r2SCAN meta-GGA run on Ge2KRh2 [I4/mmm] finished: net spin moment = 0.0 μB per atom
r²SCAN+rVV10 run on CCoY [P4_2/mmc] finished: V/N = 15 Å3/atom
HSE06 hybrid DFT run on BaIn2O6Po [R3] finished: net spin moment = 0.0 μB per atom
DFT (PBE) run on CoH6Mg2 [Fm-3m] finished: V/N = 7 Å3/atom
a learned potential, which relaxed it where DFT didn't run on HfInPt2 [Fm-3m] finished: average atomic volume at the MLIP-relaxed geometry = 17.46 Å3/atom, MLIP formation energy of the MLIP-relaxed structure = -0.872 eV per atom, E_hull (ML potential only, no DFT relaxation) = 36 meV/atom
DFT (PBE) run on CRh3Zr [Pm-3m] finished: calculated density = 9.75 g/cm3, energy above the lowest-energy combination of other phases = 231 meV/atom, E_coh = 6.57 eV per atom, DOS at the Fermi level = 1.24 per eV per atom
vdW-DF3-opt2 run on TlInS [P31m] finished: V/N = 28 Å3/atom
rev-vdW-DF2 run on I2La2Pt [R-3m] finished: formation enthalpy = -1.4 eV per atom
r²SCAN+D4 run on AuLi3S2 [Ibam] finished: V/N = 17 Å3/atom [experimental value: volume 17.04 Å³/atom (153 K, diffraction)]
a calculation of effective masses (r²SCAN on HSE06's structure, without spin-orbit coupling) run on K3Ag3As2 [R-3m] finished: mh* along the lightest direction = 0.87 m₀, hole effective mass in the heaviest direction = 1.87 m₀, energy separation to the next band at the valence band maximum = 0.00 eV, smallest splitting between the lowest and next conduction bands near the conduction band minimum = 0.71 eV, closest approach in energy of the top valence band to the next lower band around the VBM = 0.00 eV, direction-averaged effective mass of electrons or holes, whichever is heavier (r2SCAN) = 1.06 m₀
r2SCAN meta-GGA run on As2Mo6S6Tb [R-3] finished: bulk modulus B = 86 GPa
r2SCAN meta-GGA run on C3MoTiW [R3m] finished: E_coh = 7.29 eV per atom, DOS at the Fermi level = 0.112 per eV per atom
r2SCAN meta-GGA run on AuBiSn [F-43m] finished: formation enthalpy = 0.0 eV per atom
r²SCAN+rVV10, averaged at 300 K run on CaI2In2Te3 [P3m1] finished: ⟨mh*⟩ = 0.65 m₀
r²SCAN+rVV10 with independent particles and HSE06's gap run on Ra2Se4Zr [I4/mmm], gap: HSE06, wavelength: 589, thickness: 500 finished: polarization anisotropy of the absorption onset = 0.93 eV, abs. coeff. (589 nm) = 6.06 per μm, theoretical maximum solar cell efficiency for a film 500 nm thick = 24.6 %, electronic contribution to the relative permittivity at the independent-particle level = 7.37
r²SCAN with independent particles and HSE06's gap, at long wavelengths run on F9Hg6PTe4 [R3] finished: IPA birefringence Δn(0) in the static limit = 0.012, static refractive index in the independent-particle approximation = 2.00
r2SCAN meta-GGA run on Ba2P [Fm-3m] finished: calculated density = 4.47 g/cm3, energy above the lowest-energy combination of other phases = 17 meV/atom, E_coh = 3.51 eV per atom, DOS at the Fermi level = 0.56 per eV per atom
DFT (PBEsol) run on Au4NaSr [P6/mmm] finished: V/N = 22 Å3/atom
r²SCAN, of the electrons alone run on HgO [C2/c] finished: refractive index anisotropy (Δn) = 0.449, refractive index n = 2.396 [experimental value: HgO (montroydite, Pnma): size of the birefringence 0.28 (at 671 nm, greatest minus least index, Li light); HgO (montroydite, orthorhombic, Pnma): refractive index 2.5 (at 589 nm, single value)]
HSE06 hybrid DFT run on MgGeTeO6 [P312] finished: V/N = 11 Å3/atom
r²SCAN+rVV10 run on tellurium(IV) oxide [P2_1/c] finished: frequency of the softest optical mode at the Brillouin-zone center = 62 cm⁻¹, maximum zone-center phonon frequency with LO-TO splitting = 778 cm⁻¹, lowest principal value of static εr = 7.02
r2SCAN meta-GGA run on 3R β-cuprous thiocyanate [R3m] finished: ε_inf = 4.66
r2SCAN meta-GGA run on KCdTl [Imma] finished: net spin moment = 0.0 μB per atom
r2SCAN meta-GGA run on CsLaF4 [P4/mmm] (remark: without LO-TO splitting) finished: maximum zone-center phonon frequency (no LO-TO splitting) = 367 cm⁻¹